With r2SCAN, we obtain for MgPd2Ag (P4/mmm) a unit cell dimension a of 4.179 Å, a cell length c of 3.624 Å, a crystal density of 9.054 g cm⁻³, a mean nearest-neighbour distance of 2.766 Å and a smallest separation between any palladium atom and another atom of 2.766 Å.

With HSE06+D3, we obtain for C7H4BrNO (P21) (at 2 GPa) a unit cell dimension a of 3.655 Å, a unit cell dimension b of 9.272 Å, a cell length c of 8.749 Å, a crystal density of 2.236 g cm⁻³, a mean nearest-neighbour distance of 1.229 Å and a min. C–1NN distance of 1.077 Å. In experiments on C7H4BrNO (P21), a = 3.826, b = 9.615, c = 8.996 Å (single crystal, 100 K, single-crystal diffraction, on the paper's own axes).

Calculations on ordered ZnTe0.4S0.2Se0.4 (P1, #1) (ordered P1 structure with 67% unlike-atom pairs) with r2SCAN yield a unit cell dimension a of 5.786 Å, a unit cell dimension b of 7.086 Å, a cell length c of 7.086 Å, a crystal density of 5.295 g cm⁻³ and a mean nearest-neighbour distance of 2.440 Å.

With r2SCAN, we obtain for Al2CoCu2Nb (Pmma, #51) ([010] axis strained uniaxially by -2%) a unit cell dimension a of 4.246 Å, a unit cell dimension b of 2.787 Å, a cell length c of 13.19 Å, a crystal density of 7.084 g cm⁻³, a mean nearest-neighbour distance of 2.487 Å and a min. Cu–1NN distance of 2.453 Å.

Calculations on PdCoB2 (P21/c, #14) with PBEsol yield a unit cell dimension a of 6.177 Å, a unit cell dimension b of 4.045 Å, a cell length c of 5.690 Å, a crystal density of 8.734 g cm⁻³, a mean nearest-neighbour distance of 1.967 Å and a cell angle beta (conventional cell) of 90.24 °.

Calculations on MnFe6 (C2/m) (+1% uniaxial strain along [010]) with PBEsol (remark: not the ground state; doubtful) yield a unit cell dimension a of 10.50 Å, a unit cell dimension b of 2.436 Å, a cell length c of 5.920 Å, a crystal density of 9.214 g cm⁻³, a mean nearest-neighbour distance of 2.410 Å and a min. Fe–1NN distance of 2.404 Å.

With r2SCAN, we obtain for W2Ti2N3 (I4/mmm, #139) a unit cell dimension a of 4.249 Å, a cell length c of 8.318 Å, a crystal density of 11.18 g cm⁻³ and a mean nearest-neighbour distance of 2.099 Å.

With r²SCAN+rVV10, we obtain for AlBNSb (P3m1) a unit cell dimension a of 3.241 Å, a cell length c of 19.59 Å, a crystal density of 4.851 g cm⁻³, a mean nearest-neighbour distance of 1.986 Å, a min. B–1NN distance of 1.461 Å and a largest B–ligand distance in the first coordination shell of 2.183 Å.

Calculations on Ta3ZnN (Cmcm) with r2SCAN yield a unit cell dimension a of 3.165 Å, a unit cell dimension b of 10.76 Å, a cell length c of 8.308 Å, a crystal density of 14.61 g cm⁻³ and a mean nearest-neighbour distance of 2.259 Å.

With r²SCAN+rVV10, we obtain for PbGe2Cl6 (C2/m) (-1% uniaxial strain along [100]) a unit cell dimension a of 12.84 Å, a unit cell dimension b of 7.769 Å, a cell length c of 5.919 Å, a crystal density of 3.353 g cm⁻³, a mean nearest-neighbour distance of 2.400 Å and a min. Ge–1NN distance of 2.334 Å.

Calculations on Pt2Si (I4/mmm) (-1% uniaxial strain along [110]) with r2SCAN yield a unit cell dimension a of 3.923 Å, a cell length c of 5.995 Å, a crystal density of 15.05 g cm⁻³, a mean nearest-neighbour distance of 2.469 Å, a min. Si–1NN distance of 2.469 Å and a largest Si–ligand distance in the first coordination shell of 2.469 Å. When unstrained Pt2Si (I4/mmm) is measured, a = 3.933, c = 5.91 Å. When unstrained Pt2Si (α, ZrH2 type, I4/mmm) is measured, the density is 15.196 g/cm³ (at 34 at.% Si, X-ray density).

Calculations on Co7Ag (P-6m2) with PBEsol yield a unit cell dimension a of 5.048 Å, a cell length c of 4.039 Å, a crystal density of 9.695 g cm⁻³, a mean nearest-neighbour distance of 2.447 Å, a min. Ag–1NN distance of 2.524 Å and a largest Ag–ligand distance in the first coordination shell of 2.537 Å.

With HSE06, we obtain for HgPtF6 (R-3, #148) ([0001] axis strained uniaxially by -0.8%) a unit cell dimension a of 5.322 Å, a cell length c of 14.73 Å, a crystal density of 7.026 g cm⁻³, a mean nearest-neighbour distance of 1.986 Å, a min. F–1NN distance of 1.939 Å and a largest F–ligand distance in the first coordination shell of 1.939 Å. As measured, unstrained HgPtF6 (LiSbF6 type, R-3) has a = 5.132 Å and a density of 7.55 g/cm³ (powder).

With r2SCAN, we obtain for PbSrTi2O6 (P4/mmm) (at 2 GPa) a unit cell dimension a of 3.912 Å, a cell length c of 7.831 Å, a crystal density of 6.742 g cm⁻³, a mean nearest-neighbour distance of 2.114 Å, a min. O–1NN distance of 1.945 Å and a largest O–ligand distance in the first coordination shell of 1.970 Å.

With HSE06, we obtain for GaBiTeO6 (P312, #149) a unit cell dimension a of 5.155 Å, a cell length c of 5.015 Å, a crystal density of 7.228 g cm⁻³ and a mean nearest-neighbour distance of 1.978 Å. Measurements on GaBiTeO6 (P312) find a = 5.107, c = 4.932 Å (single crystal).

With r2SCAN, we obtain for Au3AgPd20 (I4/mmm, #139) ([110] axis strained uniaxially by +2.4%) a unit cell dimension a of 5.597 Å, a cell length c of 23.57 Å, a crystal density of 12.72 g cm⁻³, a mean nearest-neighbour distance of 2.742 Å, a min. Ag–1NN distance of 2.799 Å and a largest Ag–ligand distance in the first coordination shell of 2.872 Å.